| formula | space group | system | experimental value | method | remark | result |
|---|---|---|---|---|---|---|
| Co$_{2}$NiCu | #139 | - | - | PET-OMat-S (machine-learned potential) | - | elastic constant C44 113.1 GPa; Poisson's ratio (Hill average) 0.326 |
| In$_{2}$ClBr | #166 | - | - | DFT (PBEsol) | - | bulk modulus 22 GPa |
| Al$_{2}$O$_{3}$ (alumina) | #148 | (0001) plane strained biaxially by -4.5% | unstrained Al2O3 (R-3c): band gap = 8.8 eV | hybrid DFT (HSE06) | - | computed band gap 8.29 eV |
| rhombohedral NaBiF6 | R-3 | - | volume = 16.36 Å³/atom (diffraction) | DFT-LDA | doubtful: it relaxed to a cell whose proportions differ from the given one's by over 8% | volume 13.3 Å³/atom |
| Hf2IrAgSn2 | R3m | - | - | DFT (PBE) | - | hole mass (harmonic mean over directions) 0.416 m_e |
| B2 ErZn | - | - | - | CHGNet 0.3.0 (machine-learned potential) | without LO-TO splitting | highest zone-center phonon frequency 94 cm-1 |
| scheelite strontium tungstate | #88 | ε_[001] = +2.4%, uniaxial | unstrained SrWO4 (I41/a): a = 5.417, c = 11.951 Å (powder, diffraction); unstrained SrWO4 (tetragonal, I41/a): density = 6.372 g/cm³ (X-ray) | DFT (PBEsol) | - | lattice constant a 5.389 Å; lattice constant c 12.13 Å; density 6.327 g/cm³; mean distance to the nearest neighbour 1.930 Å; shortest distance from W to its first shell of neighbours 1.798 Å; longest distance from W to its first shell of neighbours 1.798 Å |
| RbF (rubidium fluoride) | #225 | lattice parameters set to CsF values | unstrained RbF (rock salt, Fm-3m): band gap = 10.3 eV (mostly low-temperature values) | HSE06@PBE | - | computed band gap 6.84 eV |
| cubic SRO | #221 | - | SrRuO3 (Pnma): ordered moment = 1.4 μB (for Ru, neutron powder diffraction) | DFT (PBE) | - | density of states within about 0.2 eV of the Fermi level 0.409 states/eV per atom; spin polarisation near the Fermi level -9.13 %; largest spin moment on one atom 1.109 μB |
| CoNi$_{2}$Al$_{3}$ | #123 | - | - | EAM (force field) | - | volume 11.5 Å³/atom |
| Au$_{2}$HgSn | #187 | - | - | MACE-MPA-0 (machine-learned potential) | - | elastic constant C44 14.81 GPa |
| TaCu | #12 | - | - | DFT (PBE) | - | formation energy 0.25 eV/atom |
| Hf$_{5}$Ge$_{3}$ | #193 | - | - | DFT (r2SCAN) | - | volume 19.0 Å³/atom |
| As$_{2}$Te$_{3}$ (arsenic telluride) | - | 2D form, in-plane strain: +4.8%, biaxial | - | DFT (PBE) | - | hole mass (harmonic mean over directions) 1.276 m_e; energy relative to the unstrained cell 22.65 meV/atom; mean in-plane stress, positive in tension 1.727 N/m |
| MoB$_{2}$ (molybdenum diboride) | #194 | ε_[1$\bar{1}$00] = +1.5%, uniaxial | - | DFT (PBEsol) | - | density of states within about 0.4 eV of the Fermi level 0.279 states/eV per atom; energy relative to the unstrained cell 3.203 meV/atom; uniaxial stress, positive in tension 7.865 GPa |
| NiO$_{2}$ (nickel dioxide) | #194 | - | - | PBE+D3(BJ) | - | density 4.591 g/cm³; mean distance to the nearest neighbour 1.880 Å; lattice constant a 2.814 Å; lattice constant c 9.566 Å; shortest distance from Ni to another atom 1.880 Å |
| K$_{2}$CoMnF$_{8}$ | #14 | - | - | PBE+U | - | formation energy -2.77 eV/atom |
| GaAl5N6 | P31m | - | - | DFT (PBE) | - | computed band gap 3.62 eV |
| AgGaBr$_{4}$ | - | 2D form | - | DFT (PBE) | - | ionization energy 6.17 eV |
| InGaP$_{2}$ | #166 | - | - | LAK | doubtful | mean Fermi velocity 6.461 10⁵ m/s |
| NbW$_{3}$ | #221 | - | - | DFT (PBEsol) | - | volume 16.5 Å³/atom |
| HfTiB$_{2}$ | #11 | (001) plane strained biaxially by +0.5% | - | DFT (PBEsol) | - | density of states within about 0.2 eV of the Fermi level 0.518 states/eV per atom |
| HfZrTiN$_{3}$ | #156 | (0001) plane strained biaxially by -0.5% | - | DFT (PBEsol) | - | density of states within about 0.2 eV of the Fermi level 0.337 states/eV per atom; energy relative to the unstrained cell 0.830 meV/atom; mean in-plane stress, positive in tension -2.360 GPa |
| Ga$_{2}$Al$_{3}$P$_{2}$As$_{3}$ | #8 | (001) plane strained biaxially by +2.4% | - | DFT (PBE) | - | energy relative to the unstrained cell 9.372 meV/atom; mean in-plane stress, positive in tension 2.759 GPa |
| Hf6BiSb | P-6m2 | - | - | DFT (PBE) | - | density 13.12 g/cm³; mean distance to the nearest neighbour 3.093 Å; lattice constant a 6.277 Å; lattice constant c 5.199 Å; mean distance from the Hf site to its 12 nearest neighbours 3.150 Å |
| Ga$_{3}$AlN$_{4}$ | #156 | ε_[0001] = -1.6%, uniaxial | - | PET-OMAD-S (machine-learned potential) | - | volume 11.0 Å³/atom |
| CdMn3Te4 | R3m | +0.8% biaxial strain in the (0001) plane | - | DFT (PBE) | - | net magnetic moment 1.88 μB/atom |
| TiNiCuAl | #99 | (001) plane strained biaxially by -1.2% | - | MACE-MPA-0 (machine-learned potential) | - | volume 13.2 Å³/atom |
| Ge | P43212 | - | Ge (Fd-3m): shear modulus = 52 GPa (300 K, sqrt(C44(C11-C12)/2) from single-crystal constants), Young's modulus = 128 GPa, Poisson's ratio = 0.207 (isotropic average of measured elastic constants), microindentation hardness = 800 kgf/mm² (single crystal), longitudinal speed of sound = 5.32 km/s | DFT (PBE) | - | shear modulus (Hill average) 42.46 GPa; Young's modulus (Hill average) 100.2 GPa; Poisson's ratio (Hill average) 0.179; Vickers hardness (empirical estimate) 6.412 GPa; longitudinal speed of sound in a polycrystal 4.414 km/s |
| alpha-lead(II) oxide | #129 | - | band gap = 1.9 eV (tetragonal alpha-PbO, optical measurement) | rev-vdW-DF2 | - | computed band gap 1.31 eV |
| W$_{2}$MoIrO$_{8}$ | #35 | - | - | DFT (r2SCAN) | - | density 9.731 g/cm³; mean distance to the nearest neighbour 1.967 Å; lattice constant a 6.851 Å; lattice constant b 6.905 Å; lattice constant c 5.655 Å |
| SnSSe | - | 2D form | - | DFT (PBEsol) | doubtful | electron affinity 5.39 eV |